Calculations on InLaCs2I6 (space group P4/mmm, no. 123) with r²SCAN+D3(BJ) (remark: doubtful: it includes the strain energy of another functional's geometry) yield a formation enthalpy of -1.67 eV atom⁻¹.

Calculations on Zn3Rh4P (space group I4/mmm, no. 139) with r²SCAN yield a N(E) within ~0.2 eV of EF of 0.242 states/eV per atom.

Calculations on ZnAg2GeS2Se2 (space group Fmm2, no. 42) with r²SCAN0 yield a volume of 23.0 Å³ per atom.

Calculations on TiMgCdSe4 (space group I-4, no. 82) with SG4 yield a volume of 26.3 Å³ per atom.

Calculations on Pd5YCdAsP (space group P4mm, no. 99) with GGA-PBEsol yield a N(E) within ~0.2 eV of EF of 0.284 states/eV per atom.

Calculations on Zn3V2O8 (space group R-3m) with HSE06 yield a lattice constant a of 6.016 Å, a lattice parameter c of 13.87 Å, a density of 4.883 g/cm^3, a mean NN distance of 1.784 Å, a smallest first-neighbour distance of zinc of 2.038 Å and a longest Zn bond length in the first coordination shell of 2.159 Å. Experimentally, Zn3V2O8 (Cmce) has a density of 5000 kg/m³.

Calculations on AgCuAuI2Br2 (space group Ama2) with GFN1-xTB (tight binding) yield a N(E) within ~0.4 eV of EF of 1.540 states/eV per atom, a shear modulus (VRH average) of 6.61 GPa, a Young's modulus (Voigt–Reuss–Hill average) of 17.69 GPa, a frequency of the highest optical mode at Γ in the computed cell of 184.4 cm-1, a total energy with respect to the C2-ordered phase of 9.449 meV atom⁻¹ and a Poisson's ratio from the Hill-averaged bulk and shear moduli of 0.339.

Calculations on Ga2Hf6Si (space group P4/mmm, no. 123) with vdW-DF-cx (remark: doubtful: it includes the strain energy of another functional's geometry) yield a formation enthalpy of 0.05 eV atom⁻¹.

With r²SCAN, we obtain for Zn4Se2STe (space group I-42m, no. 121) a lattice constant a of 5.713 Å, a lattice parameter c of 11.40 Å, a density of 5.170 g/cm^3 and a mean NN distance of 2.413 Å.

Calculations on LaYSbAs (space group R3m) with HISS yield a volume of 29.6 Å³ per atom.

With PBEsol+SOC, we obtain for LiFeBr2I2 (space group C2) a largest atomic spin magnetic moment of 3.584 μ_B and a largest orbital moment magnitude on any atom of 0.098 μ_B.

With GGA-PBEsol, we obtain for InScSe2 (space group C2/m) (remark: doubtful: it relaxed to a cell whose proportions differ from the given one's by over 8%) a formation enthalpy of -1.15 eV atom⁻¹.

Calculations on VZnInF6 (space group P312, no. 149) (AFM, alternating (0001) planes) with r²SCAN yield a largest atomic spin magnetic moment of 1.904 μ_B and an energy relative to the solution obtained from ferromagnetic initial spins of 7.46 meV per V atom.

Calculations on TaNb2VN4 (space group Pmm2) (+3% biaxial strain in the (001) plane, other dimensions held) with r²SCAN yield a mean NN distance of 2.204 Å, a smallest first-neighbour distance of vanadium of 2.197 Å and a longest V bond length in the first coordination shell of 2.215 Å.

Calculations on Pt2VS6 (space group R-3, no. 148) (magnetic ordering: ferromagnetic) with HSE06 (remark: doubtful: the run may have ended in a false, metastable or unconverged electronic or spin state) yield a calculated energy band gap of 0.00 eV.

Calculations on GaAlCu2Rh2Ru2 (space group P4mm, no. 99) with PET-OMat-S (machine-learned potential) yield a C44 of 116.1 GPa, a Poisson's ratio from the Hill-averaged bulk and shear moduli of 0.330, a speed of sound (longitudinal, polycrystalline) of 5.399 km/s, a transverse elastic wave velocity in the polycrystal of 2.719 km/s and a Debye temperature ΘD from the average sound velocity of 382.3 K.

Calculations on Al4Pd3AgBa2 (space group P-4m2, no. 115) with r²SCAN yield a formation enthalpy of -0.56 eV atom⁻¹.

Calculations on Ru5Rh3 (space group P2/m, no. 10) with MACE-MPA-0 (machine-learned potential) yield a volume of 14.1 Å³ per atom.

With HSE06, we obtain for HfTeSe4 (space group P2/m, no. 10) a calculated energy band gap of 1.19 eV.

With RPA@r²SCAN, we obtain for HfBaP2 (space group R-3m, no. 166) a formation enthalpy of -1.24 eV atom⁻¹.

Calculations on ordered In0.5Ga0.5P (space group P3m1, no. 156) with LDA yield a volume of 22.3 Å³ per atom.

Calculations on FeIr2Zn (space group P4/mmm) with LDA (remark: not the ground state) yield a N(E) within ~0.2 eV of EF of 0.897 states/eV per atom, an average band velocity magnitude at EF of 3.777 10⁵ m/s, a spin polarization near EF of 14.93 % and a largest atomic spin magnetic moment of 1.429 μ_B.

With LDA, we obtain for Pt7Co (space group Fm-3m, no. 225) (under biaxial strain of -2% in the (001) plane) a N(E) within ~0.2 eV of EF of 1.420 states/eV per atom, a spin polarization near EF of -31.06 %, a largest atomic spin magnetic moment of 2.013 μ_B, an orbital magnetic moment of the most magnetic element of 0.001 μ_B, a strain energy Es of 13.89 meV atom⁻¹ and an average in-plane stress (σxx + σyy)/2 (tensile > 0) of -8.116 GPa.

With GGA-PBEsol, we obtain for HfTi3O (space group Pm-3m, no. 221) (remark: without LO-TO splitting) a top zone-centre optical mode of 518 cm-1.

With r²SCAN, we obtain for AlNi2Cu5 (space group C2/m) (at 20 GPa) a calculated energy band gap of 0.00 eV.

Calculations on CdSiO3 (space group R-3) (on the lattice of ZnSiO3) with GGA-PBEsol yield a C33 of 348.9 GPa, a C44 of 70.41 GPa, a Poisson's ratio from the Hill-averaged bulk and shear moduli of 0.373, a speed of sound (longitudinal, polycrystalline) of 8.051 km/s, a transverse elastic wave velocity in the polycrystal of 3.623 km/s and a Debye temperature ΘD from the average sound velocity of 584.1 K.

Calculations on C15 Ru2Np with LDA yield a magnetic moment of 0.90 μ_B/atom.

With GFN1-xTB (tight binding), we obtain for WSSe (space group Cm, no. 8) (remark: doubtful: it relaxed to a cell whose proportions differ from the given one's by over 8%) a volume of 17.7 Å³ per atom.

Calculations on Pb4SnSe3Te2 (space group R3m) with r²SCAN yield a lattice constant a of 4.448 Å, a lattice parameter c of 54.46 Å, a density of 7.686 g/cm^3, a mean NN distance of 3.122 Å, a smallest first-neighbour distance of tin of 3.042 Å and a longest Sn bond length in the first coordination shell of 3.063 Å.

Calculations on ZnAgGd2 (space group P4/mmm, no. 123) (+2% (001) biaxial strain, out-of-plane dimension fixed) with optB88-vdW+U+SOC yield a magnetic moment of 3.71 μ_B/atom.

Calculations on CuS2C2O6F6 (space group P-1, no. 2) (-1% [010] uniaxial strain) with SevenNet-0+D3(BJ) (machine-learned potential) yield a strain energy Es of 0.105 meV atom⁻¹ and a uniaxial stress (tension positive) of -0.273 GPa.

Calculations on B8 MgTe (under biaxial strain of +3% in the (0001) plane) with M06-SX yield a volume of 27.1 Å³ per atom. When unstrained MgTe (P63mc) is measured, the volume is 33.00 Å³/atom (diffraction).